Q: What does DFT (r2SCAN) give for Sn3Pb3S2Se4 (No. 5) (-0.5% isotropic strain within the (010) plane) (remark: without LO-TO splitting)?
A: The top optical phonon is 201 cm-1.

Task: estimate the optPBE-vdW result for AgIn3As2S2 (No. 115) (3 GPa).
Answer: lowest optical phonon at the zone centre (negative if imaginary) 22.14 cm⁻¹

Q: What does PET-OMat-S (machine-learned potential) give for HfCoNiSi3 (R3m) (at 6 GPa) (remark: without LO-TO splitting)?
A: The top optical phonon is 360 cm-1.

Task: estimate the PET-OMAD-S (machine-learned potential) result for SrCa2Zn (No. 99).
Answer: elastic constant C44 15.44 GPa, Poisson's ratio (Hill average) 0.228, longitudinal speed of sound in a polycrystal 3.731 km/s, transverse speed of sound in a polycrystal 2.215 km/s and elastic Debye temperature 224.8 K

Task: estimate the DFT (r2SCAN) result for YScCdAg (No. 99).
Answer: energy of formation -0.34 eV/atom

Q: What does rMS-RPBEl give for BaPdZnAl (No. 160)?
A: The volume is 25.2 Å³/atom.

Task: estimate the DFT-PBEsol result for In5P3AsSb (R3m).
Answer: energy of formation -0.14 eV/atom

Task: estimate the hybrid DFT (HSE06) result for Mg2Hg2S3Se (No. 160).
Answer: theoretical band gap 1.13 eV

Q: What does DFT-PBEsol give for CaIn4Bi2 (C2/m)?
A: The lowest optical phonon at the zone centre (negative if imaginary) is 39.99 cm⁻¹.

Task: estimate the AM05 result for lithium (Li) (No. 229).
Answer: volume 20.7 Å³/atom
Experiment gives it a volume of 21.61 Å³/atom (293 K, diffraction).

Task: estimate the DFT (LDA) result for Ca3AlO (No. 221).
Answer: density of states within about 0.2 eV of the Fermi level 0.775 states/eV per atom

Q: What does PET-OMAD-S (machine-learned potential) give for Ca2ScWS3O3 (P1)?
A: The bulk modulus is 73 GPa.